Simulation summary

When a neutral silver interstitial (Ag_i) in AgCr4AlS8 (F-43m) (calculated in a cell of 28 atoms) is calculated with r²SCAN+rVV10 (remark: not the ground state; doubtful: the moment doesn't fit the electron count, so bands are partly filled on this k-mesh), the total magnetic moment per cell is 24.89 μ_B and the largest atomic spin magnetic moment is 3.023 μ_B.
When ThNiAl(10-10) (P-62m) (6.0 Å thick film) is calculated with HISS+SOC, the work function φ is 3.00 eV.
When a neutral nitrogen vacancy (V_N) (next to 3 Hf and 3 Zr) in HfZr2TiN4 (P3m1) (calculated in a cell of 32 atoms) is calculated with optB88-vdW, the electronic DOS in a window of about ±0.4 eV centered on the Fermi energy is 0.347 states/eV per atom.
We ran HISS on Si(0 1 0) (P2_1/m) (slab thickness 11.5 Å, H-passivated) and found that its calculated Eg^dir is 2.346 eV. When bulk Si (phase not stated) is measured, the smallest direct gap is 3.4 eV (4 K).
When Cu2ZnSnSeTe3(0 1 0) (Cm) (8.5 Å thick film) is calculated with r²SCAN, the calculated Eg^dir is 1.324 eV.
We ran MS1 on As substituting for S in Cd4STe3 (Amm2) (1 in 4) and found that its calculated maximum gap around the Fermi energy is 0.622 eV and its calculated HOMO-LUMO energy gap ΔEHL is 0.000 eV.
We ran r²SCAN on the (11-20) surface of MgY2GeO6 (R-3) (10.8 Å film) and found that its CBM depth below vacuum is 2.55 eV.
We ran HISS on a neutral titanium vacancy (V_Ti) in TiIrSi (P31m) (calculated in a cell of 27 atoms) (remark: doubtful: the average over energy may be far from the value at the Fermi level itself, and can even change the other way) and found that its electronic DOS in a window of about ±0.4 eV centered on the Fermi energy is 0.322 states/eV per atom.
When a two-dimensional structure of ordered Hf0.75Zr0.25S2 (R-3m) (1 monolayer) is calculated with N12-SX, the calculated Eg^dir is 2.148 eV.
When the (100) surface of In5P2As3 (C2) (14.2 Å film) is calculated with HISS, the calculated Eg is 1.52 eV. Experimentally, In5P2As3 (alloy, F-43m) has a band gap of 0.79 eV (film, 77 K, photoluminescence).
When the (110) surface of Sc5SnBi4 (I4/m) (19.8 Å film) is calculated with BEEF-vdW, the electronic DOS in a window of about ±0.2 eV centered on the Fermi energy is 0.395 states/eV per atom.
We ran r²SCAN on Ga substituting for Cd in wurtzite CdTe (P63mc) (1 in 18) (remark: doubtful) and found that its substitutional energy is 1.19 eV.
We ran GGA-PBEsol on Mg3Y2(1 1 0) (P4/mmm) (10.5 Å thick film) and found that its work function φ is 3.63 eV.
We ran GGA-PBEsol on orthorhombic BaVS3 and found that its electronic DOS in a window of about ±0.2 eV centered on the Fermi energy is 0.585 states/eV per atom, its spin polarization around the Fermi energy is 77.31 % and its largest atomic spin magnetic moment is 0.481 μ_B.
We ran Hartree-Fock on ordered Cd0.2Mg0.8O (I-4) and found that its median energy of optical transitions is 19.63 eV.
We ran PET-MAD-S 1.6 (machine-learned potential) on a neutral sulfur vacancy (V_S) (site 2 of 4) in CdZn5S4Te2 (P3m1) (36-atom cell, μi = μi(pure element)) and found that its ΔEf is 4.16 eV.
We ran r²SCAN+rVV10 on CoPd2Ni5(0 0 1) (Immm) (15.0 Å thick film) and found that its work function φ is 4.60 eV.
We ran r²SCAN on MnN(1 1 0) (I4/m) (5.3 Å thick film) and found that its mean NN distance is 1.785 Å, its film thickness (nucleus to nucleus) is 3.670 Å and its min. internuclear distance is 1.759 Å.
We ran r²SCAN on MgP2 (Cmce) and found that its cell parameter a is 7.448 Å, its lattice parameter b is 8.329 Å and its unit-cell edge length c is 10.89 Å.
We ran HISS on a tantalum-for-calcium substitution (Ta_Ca) (next to 6 Ge) in CaInGe (P6_3/mmc) (25% Ta doping) (remark: doubtful: it relaxed to a cell whose proportions differ from the given one's by over 8%) and found that its electronic DOS in a window of about ±0.4 eV centered on the Fermi energy is 0.365 states/eV per atom.
When an arsenic-for-germanium substitution (As_Ge) (next to 2 Ge and 2 Sn) in ordered Sn0.5Ge0.5 (P-4m2) (1 in every 16 substituted) is calculated with MACE-MPA-0 (machine-learned potential), the substitutional energy is 0.00 eV.
When NiV2S4(0 0 1) (C2/m) (5.2 Å thick film) is calculated with GGA-PBEsol, the electronic DOS in a window of about ±0.2 eV centered on the Fermi energy is 0.808 states/eV per atom.
We ran r²SCAN+SOC on Ge substituting for Sb in Cu3SbS4 (Pmn21) (1 in 4) (remark: doubtful: it includes the strain energy of another functional's geometry) and found that its substitutional energy is -1.05 eV.
When NaO2Cl(0 0 1) (C2/c) (11.4 Å thick film) is calculated with HSE, the CBM depth below vacuum is 1.47 eV.